First-principles data

Mo3WO12 (Cm), at a pressure of 6 GPa; DFT (PBEsol) (remark: without LO-TO splitting); highest phonon wavenumber at q = 0 (without LO–TO splitting): 1047 cm-1
In2GaAsSb2 (P3m1), +0.75% equibiaxial strain in (0001); DFT (PBEsol) (remark: without LO-TO splitting); highest phonon wavenumber at q = 0 (without LO–TO splitting): 209 cm-1
rock-salt cadmium selenide, +2% equibiaxial strain in (001); HSE12 (remark: without LO-TO splitting); highest phonon wavenumber at q = 0 (without LO–TO splitting): 110 cm-1 [expt.: unstrained CdSe (wurtzite, P63mc): zone-centre TO phonon 166 cm⁻¹ (A1 (E parallel to c))]
Cs2TeF4Cl2 (I4/mmm); PET-MAD-S 1.6 (machine-learned potential) (remark: without LO-TO splitting); highest phonon wavenumber at q = 0 (without LO–TO splitting): 498 cm-1
Ir2CuSn (Fm-3m); PET-OMat-S (machine-learned potential) (remark: without LO-TO splitting); highest phonon wavenumber at q = 0 (without LO–TO splitting): 192 cm-1
In3GaAs4 (P-4m2), +0.75% equibiaxial strain in (110); PET-OMAD-S (machine-learned potential) (remark: without LO-TO splitting); highest phonon wavenumber at q = 0 (without LO–TO splitting): 235 cm-1
Cu2CdI4 (P-42m); hybrid DFT (HSE06) (remark: without LO-TO splitting); highest phonon wavenumber at q = 0 (without LO–TO splitting): 140 cm-1
Ga2AlPAs2 (I-4m2), at 1 GPa; DFT (r2SCAN) (remark: without LO-TO splitting); highest phonon wavenumber at q = 0 (without LO–TO splitting): 401 cm-1
VTa2N3 (R32); HSE12 (remark: without LO-TO splitting); highest phonon wavenumber at q = 0 (without LO–TO splitting): 662 cm-1
In5Ga2AsSb6 (R3m); PET-OMAD-S (machine-learned potential) (remark: without LO-TO splitting); highest phonon wavenumber at q = 0 (without LO–TO splitting): 234 cm-1
BaSr2Y (P4/mmm); hybrid DFT (HSE06) (remark: without LO-TO splitting); highest phonon wavenumber at q = 0 (without LO–TO splitting): 118 cm-1
TaNi6Al (P4/mmm); MACE-MPA-0 (machine-learned potential) (remark: without LO-TO splitting); highest phonon wavenumber at q = 0 (without LO–TO splitting): 296 cm-1
Cu3Ni3Sn2 (Fmmm), +3% equibiaxial strain in (100); DFT (PBEsol) (remark: without LO-TO splitting); highest phonon wavenumber at q = 0 (without LO–TO splitting): 249 cm-1
GdScO3 (Pnma), +3% uniaxial strain along [100], other dimensions held; DFT (r2SCAN) (remark: without LO-TO splitting); highest phonon wavenumber at q = 0 (without LO–TO splitting): 632 cm-1 [expt.: unstrained GdScO3 (Pnma): highest zone-centre phonon 669 cm⁻¹ (single crystal, polarized Raman scattering at room temperature)]
TiV2Co6Sn3 (Immm), at 16 GPa; DFT (PBEsol) (remark: without LO-TO splitting); highest phonon wavenumber at q = 0 (without LO–TO splitting): 303 cm-1
Zr2InN MAX phase, +1.5% [0001] uniaxial strain; hybrid DFT (HSE06) (remark: without LO-TO splitting); highest phonon wavenumber at q = 0 (without LO–TO splitting): 528 cm-1
Pb4SSe2Te (R3m); DFT (r2SCAN) (remark: without LO-TO splitting); highest phonon wavenumber at q = 0 (without LO–TO splitting): 233 cm-1
ZrNi2Si2 (I4/mmm), on the lattice of TaNi2Si2; PET-OMat-S (machine-learned potential) (remark: without LO-TO splitting); highest phonon wavenumber at q = 0 (without LO–TO splitting): 519 cm-1
CsCaI3 (Cmcm); DFT (r2SCAN) (remark: without LO-TO splitting); highest phonon wavenumber at q = 0 (without LO–TO splitting): 184 cm-1
CuIn2 (Fm-3m); hybrid DFT (HSE06) (remark: without LO-TO splitting); highest phonon wavenumber at q = 0 (without LO–TO splitting): 149 cm-1
Ga2B5N6P (R3m); PET-MAD-S 1.6 (machine-learned potential) (remark: without LO-TO splitting); highest phonon wavenumber at q = 0 (without LO–TO splitting): 1215 cm-1
Be2Zn (Fd-3m); N12 (remark: without LO-TO splitting); highest phonon wavenumber at q = 0 (without LO–TO splitting): 845 cm-1
AgCu5 (P-62m); DFT (PBEsol) (remark: without LO-TO splitting); highest phonon wavenumber at q = 0 (without LO–TO splitting): 240 cm-1
CaCrF6 (R-3m), on the lattice of SrCrF6; DFT (r2SCAN) (remark: without LO-TO splitting); highest phonon wavenumber at q = 0 (without LO–TO splitting): 616 cm-1